DFT results

Hf3Zr5N8 in P-6m2, P-6m2 order with 38% unlike pairs
functional: LDA
formation energy: -2.15 eV/atom

CdSn3O4 in No. 221
functional: PET-OMat-S (machine-learned potential)
shear modulus (Hill average): 31.25 GPa
Young's modulus (Hill average): 84.03 GPa
elastic constant C11: 140.1 GPa
elastic constant C12: 64.89 GPa
elastic constant C44: 27.62 GPa
Poisson's ratio (Hill average): 0.344

tungsten dichloride dioxide in No. 26, uniaxial strain ∥ [100]: -3%, transverse dimensions constant
functional: GGA-PBEsol
remark: doubtful
electron effective mass: 0.65 m_e

Na6GeTe in No. 47
functional: PET-OMAD-S (machine-learned potential)
lowest optical phonon at the zone centre (negative if imaginary): -56.81 cm⁻¹

Ga6Te3SeS2, isolated sheet
functional: GGA-PBE
mean distance to the nearest neighbour: 2.488 Å
height between the outermost atoms: 5.292 Å
lattice constant a: 3.926 Å
lattice constant b: 20.24 Å
mean distance from the Ga site to its 4 nearest neighbours: 2.537 Å

w-aluminum nitride
functional: GGA-PBEsol
longitudinal speed of sound in a polycrystal: 10.51 km/s
transverse speed of sound in a polycrystal: 6.050 km/s
elastic Debye temperature: 914.5 K
observed: longitudinal speed of sound = 10400 m/s (single crystal, thickness extensional mode), transverse speed of sound = 6.4 km/s (from the single-crystal elastic constants), Debye temperature = 962 K (wurtzite, for T < 300 K)

W3S5Te, isolated sheet
functional: WC
computed band gap: 1.67 eV

ordered W0.5Mo0.5S2 in No. 187, biaxially strained by +1.5% in the (0001) plane
functional: PBE+D3(BJ)
static dielectric constant: 12.5

ZrMoN2 in P-6m2, +2% biaxial strain in the (10-10) plane, other dimensions held
functional: r²SCAN
mean distance to the nearest neighbour: 2.204 Å
shortest distance from Mo to its first shell of neighbours: 2.153 Å
longest distance from Mo to its first shell of neighbours: 2.172 Å

MoSi2C3 in No. 44
functional: GGA-PBE
lattice constant a: 3.053 Å
lattice constant b: 9.653 Å
lattice constant c: 4.632 Å
density: 4.577 g/cm³
mean distance to the nearest neighbour: 1.916 Å

ordered Hf0.25Ti0.75O2 in No. 71, biaxially strained by +2.4% in the (001) plane
functional: PET-MAD-S 1.6 (machine-learned potential)
volume: 11.4 Å³/atom

Al3N2P in No. 38
functional: r2SCAN+D3(BJ)
computed band gap: 1.09 eV

SnZnO2 in No. 99
functional: HSE06
computed band gap: 1.79 eV

ordered Hf0.25Zr0.75O2 in No. 71
functional: GGA-PBEsol
remark: doubtful: it includes the strain energy of another functional's geometry
formation energy: -3.50 eV/atom

ordered Mg0.25Zn0.75O in No. 156, biaxially strained by -2.4% in the (0001) plane
functional: RPBE
remark: doubtful: the differences between the cells may be largely numerical noise or rounding
hole mass (harmonic mean over directions): 0.866 m_e

KCaZrNbO6 in No. 216
functional: PBE0@PBE
computed smallest direct gap: 5.007 eV